interstitial H in amorphous In-Al-Zn oxide (In:Al:Zn = 3:1:2), 154-atom sample no. 6 | r2SCAN meta-GGA (remark: a learned potential made the glass; the activation energy is too high, to judge by measurements on In-Ga-Zn oxides) | long-range migration barrier from the deepest site (charge +1) 1.06 eV
bare (010) β-Ga₂O₃, surface Ga atom (bonded to 3 O, and to Cl of the adsorbate; level with the adsorbate-free surface's top heavy atom; one of 3 alike) beside reacted SiH2Cl2 (split into SiH2 (on O) and 2 × Cl (on Ga)), areal coverage of 0.73 per square nanometer | r2SCAN ΔSCF on r2SCAN+rVV10 geometries (remark: its lab check passed, but had no case like this; the surface is metastable, as it has a lower form; its calibration, in a metal, may not carry over; other products may be lower) | core-level Ga 2p3/2 binding energy (from the vacuum level of the adsorbate-free surface, calibrated to one measured line) 1123.78 eV
zinc blende AlN with B on 12.5% of the cation sites and La on 12.5% of the cation sites, stress-free, one quasi-random Al36B6La6N48 cell | DFT-LDA (remark: not checked against measurements) | lattice constant a 4.416 Å
AlH2(acac) adsorbed on Al/Cu-terminated η2-CuAl(001) (axes b < c < a), acac: acetylacetonate | optB88-vdW//rev-vdW-DF2 (remark: the same calculation in rev-vdW-DF2 missed its lab check on binding energies) | harmonic free energy of adsorption at 10 Pa (200 °C) -1.34 eV | harmonic free energy of adsorption at 10 Pa (300 °C) -1.02 eV | harmonic free energy of adsorption at 10 Pa (400 °C) -0.70 eV
intermediate in the aqueous oxidation of the Si-Si bond of SiF3-Si(SiH3)2GeH3 (a cluster model of SiGe) by H2O2, 3 further explicit waters, etchant at 1 mol/L, multistep oxidation; at this point: adduct | ωB97M-V/SMD//B3LYP-D4 | Si-Si Wiberg bond order (bond to the leaving group) 0.83 | intrinsic atomic orbital charge on the central Si 1.69 e | intrinsic atomic orbital charge on the leaving Si -0.24 e | Si-O Wiberg bond order (new bond) 0.52
N₂H₄* decomposition to NH₂NH* + H* over Ir(211) in the presence of coadsorbed ethylcyclopentadienyl (EtCp) at 1.6 nm⁻², in-plane cell area 1.82 nm² | rev-vdW-DF2 | N-H distance in the transition state (breaking bond) 1.47 Å | magnitude of the transition state's imaginary frequency (rigid slab) 1030 cm-1 | net Bader charge on the adsorbate in the transition state 0.02 e | zero-point correction to the forward barrier -0.22 eV
bare (110)-oriented molybdenum surface, surface Mo atom (bonded to 10 Mo, and to 3 C of the adsorbate; 0.1 Å above the adsorbate-free surface's top heavy atom) beside the adsorbed product of the step CoCp2 → Co(C5H5)* + C5H5*, areal coverage of 0.89 per square nanometer | RPBE ΔSCF on r2SCAN+rVV10 geometries (remark: its lab check passed, but had no case like this; the product may have lower forms) | core-level Mo 3d5/2 binding energy (from the Fermi level, calibrated to one measured line) 227.78 eV | core-level Mo 3d5/2 binding-energy shift (relative to the substrate's own line) -0.12 eV
Si on the Ru site at the coincidence interface between RuAl(110) and O-terminated α-quartz SiO₂(0001), interfacial solute density of one atom per 1.26 nm², 10:6 surface cells in coincidence at 0°, SiO₂ side strained by 1.1% and -1% | r2SCAN meta-GGA (remark: this method missed its lab check; an idealized interface, with no sites tried inside the SiO2; the partner has distorted; may not be fully relaxed; the host has moments that may be an artifact; the interface was relaxed in a higher electronic state; the conductor would break within itself first; the fracture surfaces are metastable; the bare oxygen-rich face may have a lower form) | Rice-Wang change in the work of separation per solute atom (negative if embrittling) (solute on the RuAl fracture surface) 0.10 eV | change in the work of separation per area (solute on the RuAl fracture surface) 0.01 J/m²
germanium diffusion along the (112̄2)[11̄00] symmetric tilt grain boundary in hexagonal close-packed ruthenium | RPBE (remark: the same calculation in r2SCAN missed its lab check) | migration barrier of the pair of substitutional Ge and a vacancy on Ru sites (along [1-100]) 1.85 eV | migration barrier of the pair of substitutional Ge and a vacancy on Ru sites (along [11-2-3]) 1.54 eV
amorphous oxide with a metal composition of In:Ga:Zn = 1:4:1, O atom (bonded to 1 In and 2 Ga; 2.71 Å from the defect) at an O vacancy holding one H (charge +1; as H on metal; the missing O was bonded to 1 In and 2 Ga; nearest metals Ga at 2.0 Å, In at 2.1 Å, Ga at 2.2 Å, Ga at 3.1 Å and In at 3.6 Å) | r2SCAN meta-GGA (remark: not checked against measurements; a learned potential made the glass; without the cell's charged background, about 0.2 eV higher per unit of positive charge; with the core hole its sign may differ) | initial-state O 1s binding-energy shift (relative to its element's mean in the defect-free film) -0.41 eV | initial-state O 1s binding-energy shift (relative to the same atom without the defect) -0.66 eV
monoclinic ZrO2 in P21/c, C on O's site, on the O site with 3 Zr neighbours at a mean 2.09 Å, net spin 1 μB at charge +3 and 2 μB at charge +2 | HISS (remark: it has rearranged away from the named sites; one charge is never the lowest (negative U); the spin is unsure; the carrier changes its orbital on the way; one vibration describes it poorly; from an extrapolated curve; such barriers missed their lab check, and real ones can be far lower) | Marcus capture barrier (electron capture at charge +3) 0.02 eV
HfO₂ in Pca2₁, vacancy–Zr complex (V_O–Zr_Hf), charge -1, spin 1/2, on the O site with 4 Hf at a mean 2.18 Å, about C1 symmetry, nucleus: Hf with 7 O at 2.04 to 2.22 Å, 3.93 Å from the atom with the most spin | HSE06 hybrid DFT (remark: hardly checked against measurements for such a metal; the electron may be partly the host's own; the orbital term is left out, and may be large; the isotropic part lacks core polarization) | isotropic ¹⁷⁷Hf hyperfine coupling a 8.69 MHz | axial ¹⁷⁷Hf hyperfine coupling b (A∥ = a + 2b) 0.41 MHz
adlayer of cod on Al/Cu-terminated θ-CuAl2(101), 1.41 nm² cell, cod: 1,5-cyclooctadiene | rev-vdW-DF2 | work function (0.7 per nm²) 4.29 eV | mean Bader charge per adsorbate (0.7 per nm²) -0.65 e | work function (1.4 per nm²) 4.31 eV | mean Bader charge per adsorbate (1.4 per nm²) -0.99 e | work function (2.1 per nm²) 4.19 eV | mean Bader charge per adsorbate (2.1 per nm²) -0.74 e
Si dangling bond (backed by three O) with added S near the interface of SiO2 on Si0.75Ge0.25(001) strained to Si, a-SiO₂ side of interface 2, d = 3.6 Å | r2SCAN meta-GGA (remark: one site in one model; the site was built around H, so may be tight; a lower structure may be missing; not checked against measurements) | passivation reaction energy (negative if exothermic) exchanging atoms with orthorhombic S8 (Fermi level at mid-gap of Si0.75Ge0.25) -1.51 eV | passivation reaction energy (negative if exothermic) from H2S, releasing H2 (Fermi level at mid-gap of Si0.75Ge0.25) -1.23 eV
Al₃InP₄ in P4̄3m, Re on the In site (Re_In), ordered structure, atoms exchanged with the bulk elements | r2SCAN with HSE06 band edges (remark: not checked against measurements) | formation energy with Fermi level in mid gap 2.69 eV | most stable charge with Fermi level in mid gap 0.00 e
β-Si3N4(0001) with 6.0 NH2 and 6.0 NH per nm², band of the twist of NH2 bonded to Hf and Si (mixed with the wag of NH2 bonded to Hf and Si; the higher in wavenumber of 2 such; one mode per cell) at the reacting site before the step N-HfCl2(NH2)* + NH3 → N-HfCl(NH2)2* + HCl (earlier: HfCl4 binds at N-H and loses Cl as HCl, then NH3 replaces the grafted group's Cl with NH2, releasing HCl), 1.5 nm² cell | rev-vdW-DF2 (remark: not checked against measurements) | infrared intensity (per cell, field normal to the surface) 19 km/mol
hafnium at the commensurate interface between Cu(111) and the Ta-terminated (0001) surface of trigonal Ta₂N, interfacial solute density of one atom per 0.72 nm², 13:9 surface cells in coincidence at 13.9°, Ta₂N side strained by -1.2% and -1.2% | RPBE (remark: the same calculation in r2SCAN missed its lab check; an idealized interface, with no sites tried inside the Ta2N; the conductor would break within itself first) | Rice-Wang change in the work of separation per solute atom (negative if embrittling) (solute on the Cu fracture surface) 0.16 eV
B at the Σ3 (112)[11̄0] CTB in BCC W, interstitial, 1.36 solute atoms/nm² | PBEsol + Landauer transport (remark: the same calculation in r2SCAN missed its lab check on pure metals' clean boundaries; may not be converged) | specific resistance added to the clean boundary's -0.003 fΩ m² | specific resistance 0.960 fΩ m² | mean electron reflection probability 47.0 % | Landauer conductance per area 0.4889 ×10¹⁵ S/m²
Sn(NMe2)4 adsorbed on bare θ-TaN(0001), ending in Ta, molecular adsorption, coverage 1.12 nm⁻² | r2SCAN+rVV10 (remark: the surface is metastable, as it has a lower form; at best metastable, as a reacted form is lower in r2SCAN+rVV10) | deformation energy of the surface 0.04 eV | deformation energy of the adsorbate 0.29 eV | interaction energy of the deformed adsorbate and surface -1.57 eV | nonlocal dispersion term of the adsorption energy -0.87 eV
amorphous InGaZnO₄ surface at a coverage of 6.9 OH per nm², N atom (in C12H33N4Zr; bonded to H, 2 C and Zr) of reacted Zr(NEtMe)4 (turned into C12H33N4Zr (with H from the slab, on Ga and O)), areal coverage of 0.43 per square nanometer | HSE06 ΔSCF on r2SCAN+rVV10 geometries (remark: its lab check passed, but had no case like this; one small patch, and a learned potential made the glass; the surface is metastable, as it has a lower form; other products may be lower) | core-level N 1s binding energy (from the vacuum level of the adsorbate-free surface, calibrated to one measured line) 404.45 eV
fluorinated ZnO(101̄0) surface of wurtzite, 11.9 F per nm², Cl atom (in Cl3Ti; bonded to Ti, and to 2 Zn of the surface) of reacted TiCl4 (split into Cl3Ti (on F, O and Zn) and Cl (on Zn)), areal coverage of 0.75 per square nanometer | PBEsol ΔSCF on r2SCAN+rVV10 geometries (remark: its lab check passed, but had no case like this; the surface is metastable, as it has a lower form; other products may be lower) | core-level Cl 2p3/2 binding energy (from the vacuum level of the adsorbate-free surface, calibrated to one measured line) 205.88 eV
OH-terminated amorphous SiO₂ (4.1 OH/nm²), reaction O-H* + O-AlBr2* → (O)2AlBr* + HBr (later ligand exchange; following O-H* + AlBr3 → O-AlBr2* + HBr; the grafted Al is bonded to one O and one OH of the surface), A = 1.45 nm² per surface cell | ωB97M-V//r2SCAN+rVV10 (remark: r2SCAN+rVV10 missed its lab check on barriers; one patch of a glass that a learned potential made; other bonds change too) | reverse barrier (from the adsorbed products) 0.31 eV | overall barrier (largest rise from any state to a later one, desorption included) 1.77 eV
V-for-Hf substitution in amorphous Hf₄₁Si₁₁N₄₈, avg. over sites | PBEsol on r2SCAN geometries (remark: not checked against measurements; a learned potential made the glass; sites were chosen for an easy hop of the host's atom) | barrier to hop into a neighbouring Hf vacancy 1.03 eV
reaction TaI₅* → TaI₄* + I* on Al-terminated Al₃Ta(110) precovered with 5.7 I per nm², in-plane cell area 1.4 nm² | optB88-vdW//rev-vdW-DF2 (remark: the same calculation in rev-vdW-DF2 missed its lab check on clean surfaces' barriers; the layer rearranges into a higher form than its reference, and a lower one may exist; no saddle was found on the path) | energy of the proposed path's top above the adsorbed reactant 0.59 eV
wurtzite GaN in P63mc, Mn on Ga's site next to P on N's site, charge 0, spin 2, about C3v symmetry, nucleus: N with 4 Ga at 1.98 to 2.01 Å, 2.65 Å from the atom with the most spin | HSE06 hybrid DFT | principal ¹⁴N hyperfine value (smallest in size) 0.87 MHz | principal ¹⁴N hyperfine value (middle in size) 0.87 MHz | principal ¹⁴N hyperfine value (largest in size) 1.53 MHz | core-polarization part of the isotropic ¹⁴N hyperfine coupling -0.09 MHz
reaction cyclo[CH2CH2CHCHCH]* → CpH* + H* on Si-terminated ZrSi2(021) (axes c < a < b) | r2SCAN+rVV10//rev-vdW-DF2 (remark: not checked against measurements) | reaction energy (each species adsorbed separately) -0.26 eV
Al(dmap)(CH3)2 adsorbed on Al-terminated NiAl(100), dmap: 1-dimethylamino-2-propoxide | rev-vdW-DF2 (remark: some starts fell apart, so it may be short-lived) | shortest bond from adsorbate Al to surface Al 2.49 Å | shortest bond from adsorbate C to surface Al 2.13 Å | shortest bond from adsorbate O to surface Al 1.91 Å | shortest bond from adsorbate N to surface Al 2.23 Å | longest Al-C bond length within the adsorbate 2.27 Å | longest C-C bond length within the adsorbate 1.53 Å
RhSi in Pnma, lattice constants ordered as b < a < c | r2SCAN meta-GGA | lattice constant b 3.092 Å | lattice constant c 6.376 Å [lab value: a = 5.552, b = 3.064, c = 6.374 Å (single crystal, single-crystal X-ray diffraction, on the paper's own axes)]
4H-CSi, Be–B complex (Be_Si–B_C), 4H polytype, charge -2, spin 1/2, on the hexagonal site of Si and the quasi-cubic site of C, about Cs symmetry, nucleus: C with 3 Si at 1.84 to 1.85 Å and 1 Be at 1.85 Å, 3.11 Å from the atom with the most spin, mean of 2 alike | DD-PBE0 on HSE06 geometries | isotropic ¹³C hyperfine coupling a 13.1 MHz | axial ¹³C hyperfine coupling b (A∥ = a + 2b) 4.05 MHz | net spin on the atom (in its Voronoi cell) 0.037 electrons
amorphous gallium zinc oxide with an atomic Ga:Zn ratio of 5:1, O atom (neighbours Ga at 1.83 Å (which has 4 O), Ga at 1.97 Å (4 O), Zn at 2.01 Å (4 O); H at 2.08 Å; 2.08 Å from the defect) at interstitial H (charge 0; as unbonded H; nearest metals Zn at 2.4 Å, Ga at 2.6 Å, Ga at 2.7 Å, Ga at 2.7 Å and Ga at 2.8 Å) | r2SCAN meta-GGA (remark: a learned potential made the glass; this form is never the stable one in HSE06) | net s spin on the atom (in its PAW sphere) 0.008 electrons | net p spin on the atom (in its PAW sphere) 0.103 electrons
dissociation of adsorbed CH₃CH₂CH₃ into adsorbed CH₃CH₂CH₂ and H on Rh(100) | RPBE//rev-vdW-DF2 (remark: the reactant is unbound in this method, so this means little) | activation barrier from the adsorbed reactant 0.71 eV
amorphous gallium zinc oxide with an atomic Ga:Zn ratio of 1:2, Zn atom (neighbours O at 1.96, 2.07 and 2.09 Å; H at 1.82 Å; nearest metal Zn at 2.66 Å; 1.48 Å from the defect) at an O vacancy holding one H (charge 0; as H on metal; the missing O was bonded to 4 Zn; nearest metals Zn at 1.5 Å, Zn at 1.6 Å, Zn at 1.8 Å, Zn at 2.4 Å and Zn at 3.5 Å) | HSE06 on r2SCAN geometries (remark: a learned potential made the glass; this form is never the stable one in HSE06) | net s spin on the atom (in its PAW sphere) 0.019 electrons | net p spin on the atom (in its PAW sphere) 0.036 electrons | net d spin on the atom (in its PAW sphere) 0.022 electrons